Computed values

With r2SCAN, we obtain for cubic NaZrTi6N8 [Fm-3m] an average volume per atom of 10.0 Å^3/atom. With r2SCAN+rVV10, we obtain for trigonal Ba5O4F2 [P-3m1] an average volume per atom of 20.5 Å^3/atom. With r2SCAN, we obtain for orthorhombic Y2Zn [Pnma] an average volume per atom of 25.9 Å^3/atom. With r2SCAN+U, we obtain for Cu2MoO4 [P4/nbm] an average volume per atom of 13.4 Å^3/atom. With r2SCAN, we obtain for monoclinic TaAsO5 [C2] an average volume per atom of 15.1 Å^3/atom. Calculations on cubic Ba4Sb6O19 [Pn-3] with r2SCAN yield an average volume per atom of 15.4 Å^3/atom. With r2SCAN, we obtain for monoclinic Bi4Ti12N9 [C2/m] an average volume per atom of 15.2 Å^3/atom. Calculations on hexagonal Zr2CN [P6_3/mmc] with r2SCAN yield an average volume per atom of 12.9 Å^3/atom. With r2SCAN, we obtain for K8Tl3Nb2O6F9 [I4/mmm] an average volume per atom of 18.1 Å^3/atom. With r2SCAN, we obtain for orthorhombic sodium disilicate (Na2Si2O5) [Pbcm] an average volume per atom of 14.1 Å^3/atom. As measured, Na2Si2O5 (P21/c) has a volume of 13.09 Å³/atom (diffraction). With r2SCAN, we obtain for tetragonal Sc2Hf3CN4 [I4/mmm] an average volume per atom of 11.7 Å^3/atom. With r2SCAN, we obtain for orthorhombic GdGa [Cmcm] an average volume per atom of 24.4 Å^3/atom.